Computed values

orthorhombic ordered Ga₀.₂₅Al₀.₇₅As (Amm2), +2.4% (100) biaxial strain | GFN1-xTB (tight binding) | volume: 23 Å³/atom
WC-type NbN (P6̄m2), P = 12 GPa | DFT (PBEsol) | volume: 10 Å³/atom; vs expt.: NbN (P-6m2) at ambient pressure: volume = 10.44 Å³/atom (diffraction)
MgZn3O4 (Pmm2), at 10 GPa | rigid-ion Morse (force field) | volume: 11 Å³/atom
beta-Hg₂MoO₄, uniaxial [001] strain of +0.8% | r2SCAN+D3(BJ) | volume: 18 Å³/atom
rhombohedral NaScSTe (R3m), R3m configuration, 50% heteroatomic pairs | PET-OMAD-S (machine-learned potential) | volume: 23 Å³/atom
rhombohedral Co₃PdSi₄ (R3), P = 12 GPa | PET-OMat-S (machine-learned potential) | volume: 11 Å³/atom
orthorhombic PtAl₄ (Ccce) | DFT (PBE) | volume: 18 Å³/atom
tetragonal Nb₂Se₅ (I4/mmm) | DFT (PBEsol) | volume: 39 Å³/atom
monoclinic CoPt₂RuSi₄ (Pm), P = 3 GPa | MACE-MPA-0 (machine-learned potential) | volume: 14 Å³/atom
hexagonal NbW₂MoSe₈ (P6̄m2), -4.5% (0001) biaxial strain | GFN1-xTB (tight binding) | volume: 17 Å³/atom
RbC8 (Fddd), at 16 GPa | DFT (PBE) | volume: 11 Å³/atom
tetragonal Li₂CdSiSe₄ (I4̄), +1.2% (001) biaxial strain | DFT (PBEsol) | volume: 24 Å³/atom
tetragonal SrAl₂ZrO₆ (P4/mmm), P = 9 GPa | rigid-ion Morse (force field) | volume: 10 Å³/atom
hexagonal NbCoSi (P6̄2m) | PET-OMat-S (machine-learned potential) | volume: 14 Å³/atom
cubic ordered Ge₀.₁₂₅Si₀.₈₇₅ (P4̄3m), -1.2% (001) biaxial strain | GFN1-xTB (tight binding) | volume: 22 Å³/atom
hexagonal NbWSe₄ (P6̄m2), uniaxial [11̄00] strain of -1.5% | GFN1-xTB (tight binding) (remark: doubtful: it relaxed to a cell whose proportions differ from the given one's by over 8%) | volume: 18 Å³/atom